Calculated properties

diffusion Monte Carlo on cohesion (with LDA's fixed nodes, against r2SCAN+rVV10) gives tetragonal ordered Be$_{3}$As$_{0.5}$P$_{1.5}$ [P4$_{2}$/nmc, no. 137] a ΔE$_{coh}$ (DMC − DFT) of -0.42 eV atom⁻¹.

HSEsol predicts that Cs2TiI2Br4 [I4/mmm] has a theoretical direct band gap of 2.21 eV, a theoretical energy gap including spin-orbit interaction of 1.92 eV, a theoretical density of 4.49 g/cm³ and an energy relative to competing phases of 5 meV per atom. In the lab, Cs2TiI2Br4 (alloy, Fm-3m) shows an optical gap of 1.13 eV (indirect optical onset).

hybrid DFT (HSE06) predicts that cubic RaBaHf$_{2}$O$_{6}$ [Fm$\bar{3}$m, no. 225] has a static dielectric constant κ of 37.

DFT (r2SCAN) predicts that Pt3As2P4 [Pbca] has a bulk modulus B$_{0}$ of 177 GPa.

DFT (r2SCAN) gives Sr2FeO4 [I4/mmm] a theoretical density of 5.37 g/cm³, an energy relative to competing phases of -22 meV per atom, a crystal binding energy relative to isolated atoms of 5.33 eV atom⁻¹ and a N(E$_{F}$) of 0.11 per eV per atom.

r2SCAN+U predicts that monoclinic LiFeAlF$_{6}$ [C2, no. 5] has a theoretical direct band gap of 3.48 eV.

DFT (r2SCAN) predicts that orthorhombic Mn$_{4}$FeIr [Cmmm, no. 65] has an E$_{form}$ of -0.2 eV atom⁻¹.

r2SCAN+D4 predicts that NH2Cl [Cmc21] has a volume per atom of 12 Å³/atom.

hybrid DFT (HSE06) gives orthorhombic ordered P$_{2}$Se$_{0.5}$S$_{2.5}$ [C222$_{1}$, no. 20] a theoretical band gap E$_{g}$ of 3.0 eV.

hybrid DFT (HSE06) predicts that triclinic Re$_{3}$Se$_{4}$Cl [P$\bar{1}$, no. 2] has a theoretical band gap E$_{g}$ of 1.7 eV. In experiments on it, the band gap is 1.58 eV (electronic gap, exfoliated multilayer flakes).

DFT (r2SCAN) gives RuReBr2Cl4 [C2/m] an E$_{form}$ of -0.7 eV atom⁻¹.

DFT (r2SCAN) gives tetragonal YCo$_{4}$ [I4/mmm, no. 139] a volume per atom of 15 Å³/atom.

DFT (r2SCAN) predicts that tetragonal ThIr$_{2}$P$_{2}$ [P4/nmm, no. 129] (remark: the magnetic order is undecided) has a highest magnetic moment on any atom of 0.19 μB, a net magnetization of 0.00 T, an absolute spin polarisation at the Fermi level of 0.0 % and an energy gain of the FM state over the most stable alternative spin configuration of -1 meV per magnetic atom.

r2SCAN+rVV10 predicts that rhombohedral Zr$_{3}$Te$_{3}$SeS [R$\bar{3}$m, no. 166] has a minimum plasma frequency over all directions of 0.33 eV, a maximum directional plasma frequency ω$_{p}$,max of 2.74 eV, an rms electron velocity at the Fermi level of 4.54 10⁵ m/s, a product of bulk resistivity and electron mean free path of 48.2 10⁻¹⁶ Ω m², a ρ$_{0λ}$ along the optimal transport axis of 32.5 10⁻¹⁶ Ω m² and a net transport spin polarization along the majority-spin direction of 0.0 %.

hybrid DFT (HSE06) predicts that tetragonal ordered Mg$_{0.5}$Zn$_{0.5}$Se [I$\bar{4}$2d, no. 122] has a magnetic moment per atom of 0.0 μB per atom.

DFT (PBE) predicts that V6Pd [R-3] has an E$_{form}$ of 0.1 eV atom⁻¹.

DFT (r2SCAN) gives tetragonal rubidium perrhenate [I4$_{1}$/amd, no. 141] a theoretical band gap E$_{g}$ of 4.8 eV.

DFT (r2SCAN) predicts that hexagonal thorium diboride [P6/mmm, no. 191] has a theoretical density of 10.32 g/cm³, an energy relative to competing phases of 60 meV per atom, a crystal binding energy relative to isolated atoms of 6.59 eV atom⁻¹ and a N(E$_{F}$) of 0.24 per eV per atom.

DFT (r2SCAN) predicts that G-phase Nb$_{6}$Fe$_{16}$Si$_{7}$ has a volume per atom of 13 Å³/atom.

DFT (r2SCAN) predicts that hexagonal CaNi$_{2}$Ge [P6$_{3}$/mmc, no. 194] has a magnetic moment per atom of 0.0 μB per atom.

DFT (r2SCAN) gives perovskite MnVO$_{3}$ a volume per atom of 11 Å³/atom.

hybrid DFT (HSE06) gives tetragonal TlPaOS$_{2}$ [P4/nmm, no. 129] a theoretical direct band gap of 0.24 eV.

r2SCAN+D4 predicts that CdAlCl4 [R-3] has a theoretical density of 2.82 g/cm³ and an energy relative to competing phases of 2 meV per atom.

DFT (r2SCAN) predicts that orthorhombic lutetium orthoaluminate [Imma, no. 74] has a clamped-ion permittivity ε$_{∞}$ computed with the r2SCAN functional of 3.90.

hybrid DFT (HSE06) predicts that trigonal Na$_{3}$ReO$_{5}$ [P3$_{1}$21, no. 152] has an E$_{form}$ of -1.8 eV atom⁻¹.

DFT (PBE) gives chalcopyrite AGS a theoretical direct band gap of 0.92 eV. As measured, AgGaS2 (I-42d) has a band gap of 2.73 eV (chalcopyrite, 300 K).

r2SCAN, harmonic predicts that tetragonal RbNaO [P4/nmm, no. 129] has a lowest Γ-point optical phonon frequency (r2SCAN, negative if imaginary) of 83 cm-1, a highest optical phonon frequency at the Gamma point calculated with r2SCAN without LO/TO splitting of 308 cm-1, a minimum r2SCAN phonon frequency at cell-doubling zone-boundary points (negative if imaginary) of 28 cm-1, a most negative vibrational frequency with the r2SCAN meta-GGA (0 if all frequencies are real) of 0 cm-1, a maximum phonon frequency (r2SCAN) of 401 cm-1 and a r²SCAN mean phonon frequency of 183 cm-1.

DFT (r2SCAN) gives cubic VMoBe$_{4}$ [F$\bar{4}$3m, no. 216] a shear modulus of 149 GPa and an E-modulus of 353 GPa.

DFT (r2SCAN) predicts that orthorhombic ScHfSi$_{2}$ [Amm2, no. 38] has an E$_{form}$ of -0.8 eV atom⁻¹.

DFT (r2SCAN) gives cubic PuMnH$_{8}$ [Fm$\bar{3}$m, no. 225] an E$_{form}$ of -0.1 eV atom⁻¹.

r2SCAN+rVV10 gives tetragonal Tl$_{2}$AgSbSe$_{4}$ [I$\bar{4}$2m, no. 121] an E$_{form}$ of -0.3 eV atom⁻¹.

r2SCAN+rVV10 predicts that tetragonal RbAuZnSb$_{2}$ [P4$_{2}$/mmc, no. 131] has a magnetic moment per atom of 0.0 μB per atom.